Simulation summary

Crystal  Symmetry  Case  Theory  Remark  Result  measured
orthorhombic CH3PbNO  Pnma, No. 62  -  HSE06+D3(BJ)  -  theoretical Eg (direct) 4.721 eV  -
orthorhombic Pb3SnS4  Cmmm, No. 65  -  hybrid DFT (HSE06)  -  theoretical Eg (direct) 0.424 eV  -
trigonal Pb2CdHgSe4  P3m1, No. 156  -  hybrid DFT (HSE06)  -  theoretical Eg (direct) 1.179 eV  -
orthorhombic Au2AlInS4  P2221, No. 17  -  hybrid DFT (HSE06)  -  theoretical Eg (direct) 1.704 eV  -
C5H4N2O2  P21/m  at 4 GPa  HSE06+D3(BJ)  -  theoretical Eg (direct) 4.189 eV  -
monoclinic CdZn3S3Se  Cm, No. 8  on the lattice of MgZn3S3Se  DD-r2SCANH  -  theoretical Eg (direct) 3.119 eV  -
ZrGeO4  C2/m  -  DFT-PBEsol  doubtful: two programs disagree under PBEsol  theoretical Eg (direct) 3.745 eV  -
Li6H2ClF3  Cm  -  DD-r2SCANH+SOC  -  theoretical Eg (direct) 7.754 eV  -
MgHfN2  P3m1  -  GLLB-SC  -  theoretical Eg (direct) 5.110 eV  -
tetragonal Sr2OTe  P4/nmm, No. 129  at 8 GPa  hybrid DFT (HSE06)  -  theoretical Eg (direct) 2.502 eV; optical transition energy (median) 6.940 eV  -
ZnPb3S3Se  R3m  -  WC  doubtful: the gap is so narrow that the bands may be crossed or inverted  theoretical Eg (direct) 0.458 eV  -
monoclinic CuNbO3  C2/m, No. 12  -  mBJ  -  theoretical Eg (direct) 0.714 eV  smallest direct gap = 2.09 eV (powder, diffuse reflectance)
trigonal Mg3Se2Te  P3m1, No. 156  -  OFR2  -  theoretical Eg (direct) 1.976 eV  -
orthorhombic Y2SiO5  Pnma, No. 62  -  SCAN0  -  theoretical Eg (direct) 7.109 eV  Y2SiO5 (C2/c): optical gap = 6.69 eV (8 K)
tetragonal Ga2Te3  I41md, No. 109  on the lattice of Al2Te3  DFT (r2SCAN)  -  theoretical Eg (direct) 1.433 eV  -
Ni2In-type BaF2  -  at 4 GPa  TPSSh  -  theoretical Eg (direct) 7.309 eV; optical transition energy (median) 14.49 eV  BaF2 (Fm-3m) at ambient pressure: smallest direct gap = 11.0 eV (far-UV reflectance)